Simulation summary

Crystal, Symmetry, System, Theory, Computed energy band gap [eV], expt.
MoP, P-6m2, +3% shear strain between [0001] and [11-20], hybrid DFT (HSE06), 0.00, "unstrained MoP (P-6m2): band gap 0 eV (a metal, no gap)"